DFT-r2SCAN run on triclinic CuAgAs2O4 in P1 finished: effective mass of electrons = 1.20 m₀
DFT-PBEsol run on cubic TiVWMn in F-43m finished: C44 = 56.78 GPa, Poisson's ratio ν_H in the Hill approximation = 0.355, longitudinal sound speed in the polycrystalline material = 5.604 km s⁻¹, transverse sound velocity v_t of the polycrystalline aggregate = 2.653 km s⁻¹, θ_D from elastic constants = 373.6 K
PET-OMAD-S (machine-learned potential) run on monoclinic NbRh in P2/m finished: cell volume per atom = 15.4 A^3/atom [lab value: NbRh (P4/mmm): volume 15.38 Å³/atom (diffraction)]
r2SCAN+SOC run on monoclinic HfZr2TiTe8 in P2/m (remark: doubtful: it includes the strain energy of another functional's geometry) finished: E_f = -0.97 eV/atom
r2SCAN+D3(BJ) run on tetragonal Nb3Ag2 in I4/mmm, (110) surface plane, thickness t = 4.7 Å finished: surface energy σ = 2.09 J/m²
LAK run on orthorhombic Hf4Al3 in Cmmm, neutral point defect C_i, in the aluminum-rich limit, using a cell of 28 atoms (remark: doubtful: it includes the strain energy of another functional's geometry) finished: defect formation enthalpy ΔH_f = 1.68 eV
DFT-HSE06 run on hexagonal MgZr4InC2 in P-6m2, neutral point defect V_In, relative to the pure elements, supercell of 32 atoms (remark: doubtful: it includes the strain energy of another functional's geometry) finished: defect formation enthalpy ΔH_f = 2.85 eV
DFT-HSE06 run on Ba3LaAg4 in P4/mmm, (110) surface, 8.3 Å film finished: work function φ = 2.49 eV
DFT-PBEsol run on alpha-lithium oxide, point defect H_O, 1 out of 16 (remark: doubtful: the moment doesn't fit the electron count, so bands are partly filled on this k-mesh) finished: total spin moment per cell = 0.790 Bohr magnetons, maximum atom-resolved spin moment = 0.022 Bohr magnetons
DFT (LDA) run on hexagonal YNi2Ga in P63/mmc, (10-10) surface plane, thickness t = 10.6 Å (remark: doubtful: it includes the strain energy of another functional's geometry) finished: surface energy σ = 2.18 J/m²
DFT-PBEsol run on Chevrel-phase Mo6AgSe8, neutral point defect Ag_Se (next to 1 Ag and 3 Mo), relative to the pure elements, supercell of 30 atoms finished: defect formation enthalpy ΔH_f = 2.72 eV
DFT-r2SCAN run on CsBe2I5 in C2, Br substituting for I (site 1 of 3), 1 in 20 finished: substitution energy = -0.62 eV
DFT-PBEsol run on monoclinic Au3Sn2Bi in P21/m, (010) surface plane, thickness t = 8.4 Å finished: work function φ = 4.22 eV
DFT-r2SCAN run on D03 Fe3Co finished: cell volume per atom = 11.5 A^3/atom
DFT-HSE06 run on monoclinic Sn3AsTe2 in C2/m, (001) surface plane, thickness t = 19.7 Å finished: computed band gap E_g = 0.00 eV
r2SCAN+rVV10 run on monoclinic Ca4Cu in Cc finished: density of electronic states g(E) within roughly 0.4 eV on either side of the Fermi level = 0.868 states/eV per atom
DFT-PBEsol run on trigonal BaSr2Ca4 in P3m1, (11-20) surface plane, thickness t = 6.0 Å finished: surface energy σ = 0.47 J/m²
DFT-HSE06 run on tetragonal Be12Mo in I4/mmm, neutral point defect V_Mo, in the molybdenum-rich limit, using a cell of 52 atoms (remark: doubtful: it includes the strain energy of another functional's geometry) finished: defect formation enthalpy ΔH_f = 3.57 eV
DFT-r2SCAN run on monoclinic Sc4Ga2Ge3O15 in Cc finished: cell volume per atom = 12.1 A^3/atom
DFT-r2SCAN run on trigonal Rb2NaRhCl6 in P-3m1, (10-10) surface plane, thickness t = 12.0 Å finished: computed lowest direct bandgap = 2.177 eV
DFT-HSE06 run on rhombohedral MgBe2Zn2S5 in R3m, (11-20) surface plane, thickness t = 3.7 Å finished: computed band gap E_g = 4.35 eV
DFT-r2SCAN run on orthorhombic Ti3InN in Cmmm finished: length of lattice vector a = 8.448 Å, lattice constant b = 11.70 Å, c-axis length = 3.088 Å
DFT-PBEsol run on trigonal Ta2Mo2CN3 in P3m1, point defect W_Mo (next to 3 C and 3 N), 12.5% W doping finished: density of electronic states g(E) within roughly 0.4 eV on either side of the Fermi level = 0.317 states/eV per atom
HSE06+D3(BJ) run on 6R-TaSe2 in R3m, Ca substituting for Ta (site 2 of 2), 1 in 8 finished: density of electronic states g(E) within roughly 0.4 eV on either side of the Fermi level = 0.353 states/eV per atom